* Y3AlHf2N4 in Cm: r2SCAN+D3(BJ) density of states within about 0.4 eV of the Fermi level 0.405 states/eV per atom, highest zone-centre vibration of the computed cell 585.0 cm⁻¹, energy of mixing from Al2HfN2 and Y2HfN2 in the R-3m structure 24.07 meV/atom
* In3Al3P5Sb in Cm: DFT-r2SCAN hole mass (harmonic mean over directions) 0.304 m_e
* AgSn in P4/nmm: DFT-HSE06 density of states within about 0.2 eV of the Fermi level 0.331 states/eV per atom
* Al5P3Se3 in Pmm2: MACE-MPA-0 (machine-learned potential) bulk modulus 58 GPa
* Ag2ZnSiS2Se2 in Fmm2: PET-OMat-S (machine-learned potential) shear modulus (Hill average) 21.23 GPa, Young's modulus (Hill average) 56.53 GPa, Poisson's ratio (Hill average) 0.331, longitudinal speed of sound in a polycrystal 4.193 km/s, transverse speed of sound in a polycrystal 2.107 km/s, elastic Debye temperature 247.2 K
* Hf2ZrTi3Nb3Pd3 in Cmm2: DFT-PBEsol density of states within about 0.4 eV of the Fermi level 0.945 states/eV per atom, shear modulus (Hill average) 54.25 GPa, Young's modulus (Hill average) 145.5 GPa, highest zone-centre vibration of the computed cell 253.0 cm⁻¹, energy of mixing from HfTiNbPd and ZrTiNbPd in the P4mm structure 0.177 meV/atom, Poisson's ratio (Hill average) 0.341
* Mo2O2Br7Cl in P1: DFT (LDA) (remark: doubtful: it includes the strain energy of another functional's geometry) formation energy -1.2 eV/atom
* Ti3Nb3Ir2 in Pmm2: SevenNet-0 (machine-learned potential) bulk modulus 202 GPa
* MgSnBi2 in I-42d: PET-OMAD-S (machine-learned potential) (remark: without LO-TO splitting) highest zone-center phonon 232 cm-1
* Ir4P4Te3S in R3: PET-OMat-S (machine-learned potential) bulk modulus 162 GPa
* In2AlAs2Sb in I-4m2: DFT-r2SCAN volume 28 Å³/atom
* BiNbO4 in Cm: DFT-r2SCAN (remark: without LO-TO splitting) highest zone-center phonon 758 cm-1 [expt.: BiNbO4 (Pnna): highest zone-centre phonon = 894 cm⁻¹ (powder, Raman scattering at room temperature)]